Computed values

Compound; Symmetry; Case; Functional; Result; measured
α-PbO2; Pbcn; -1% uniaxial strain along [100]; HSE06; volume 13.5 A^3/atom; unstrained PbO2 (Pbcn): volume = 13.49 Å³/atom (diffraction)
Cs5CuSbAs; R3m; -; rev-vdW-DF2; volume 42.3 A^3/atom; -
V2Mn; I4/mmm; -1% (110) biaxial strain; r2SCAN+rVV10; "density of states within about 0.2 eV of the Fermi energy 0.460 states/eV per atom; average electron speed at the Fermi level 5.248 10⁵ m/s; strain energy per atom 2.880 meV atom⁻¹; mean in-plane stress (negative in compression) -3.900 GPa"; -
NbWO4; P2/m; -; rVV10; mean bond length between the O site and its 3 nearest neighbours 2.085 angstrom; -
ZrPbO4; Cmmm; -; RS-DDH; calculated energy band gap 2.49 eV; -
K2NaIBr2; Immm; -; vdW-DF; "hole effective mass mh* harmonically averaged over directions 1.415 m_0; Voigt–Reuss–Hill shear modulus 8.91 GPa; Young's modulus (Voigt–Reuss–Hill average) 22.75 GPa; maximum zone-centre phonon frequency ω_max of the modelled cell 145.3 cm⁻¹; formation energy referenced to the Immm phases of K2NaI3 and K2NaBr3 7.146 meV atom⁻¹; ν_VRH 0.277"; -
Fr2NaTlF6; Fm-3m; -; PET-MAD-S 1.6 (machine-learned potential); formation enthalpy -2.75 eV/atom; -
CoPd2Si6; P-3m1; -; LDA; density of states within about 0.2 eV of the Fermi energy 0.202 states/eV per atom; -
SnGe; C2/m; -; r2SCAN; "minimum first-shell coordination distance d_min of Ge 2.470 angstrom; first-shell Ge bond distance (max.) 2.661 angstrom"; -
SnGe5C2; Cmm2; pressurized to 6 GPa; HSE12s; calculated energy band gap 0.00 eV; -
InAl4Sb5; I-4m2; -1.6% (001) biaxial strain; LDA; volume 28.9 A^3/atom; -
NaAuI2; P63/mmc; -; r2SCAN0; calculated lowest direct band-gap energy E_dir 4.607 eV; -
wurtzite AlN; P63mc; +1.5% [0001]/[1-100] shear strain; PBE0; calculated energy band gap 6.50 eV; unstrained AlN (wurtzite, P63mc): band gap = 5.9 eV (300 K)
KBa2PO; P4/mmm; -; MACE-MPA-0 (machine-learned potential); bulk modulus B0 44 GPa; -
Cu2InScO4; P2/m; -; PBEsol; formation enthalpy -1.76 eV/atom; -
Zn3HgS2Se2; R3m; -; HSE06; calculated lowest direct band-gap energy E_dir 1.712 eV; -